Within DFT (PBEsol), L12 ZnPt3 (Pm-3m, cubic) is found to have a volume of 14.6 Å³/atom. In the lab, it shows a volume of 14.75 Å³/atom (diffraction).
rhombohedral AlBN2 (R3m, rhombohedral) (15 GPa) was studied in PET-MAD-S 1.6 (machine-learned potential), where its volume equals 7.7 Å³/atom.
Within MACE-MPA-0 (machine-learned potential), BaBO3 (P1) is found to have a volume of 16.6 Å³/atom.
orthorhombic Al2SSe2 (Imm2, orthorhombic) was studied in DFT-LDA, where its volume equals 22.7 Å³/atom.
Within DFT (PBEsol), V6C3N2 (C2/m) is found to have a volume of 9.3 Å³/atom.
RhCu2Al4 (Cmmm) was studied in DFT-LDA, where its volume equals 13.9 Å³/atom.
Within HSE06 hybrid DFT, trigonal InSb2 (P-3m1, trigonal) is found to have a volume of 28.9 Å³/atom.
Within DFT (PBEsol), rhombohedral Ta2Si3C4Ge (R3m, rhombohedral) (6 GPa) is found to have a volume of 13.0 Å³/atom.
Within r2SCAN+D3(BJ)-ATM, CaGe2O5 (P-1) (+2% biaxial strain in the (100) plane) is found to have a volume of 11.6 Å³/atom. Experiment gives unstrained CaGe2O5 (P-1) a volume of 11.35 Å³/atom (diffraction).
monoclinic Bi2S2Te (C2/m, monoclinic) was studied in rev-vdW-DF2, where its volume equals 29.3 Å³/atom.
Ba3Sr2CaF6 (C2/m) was studied in DFT (PBEsol), where its volume equals 26.8 Å³/atom.
Within DFT (PBEsol), monoclinic BaMgCu2 (C2/m, monoclinic) is found to have a volume of 23.8 Å³/atom.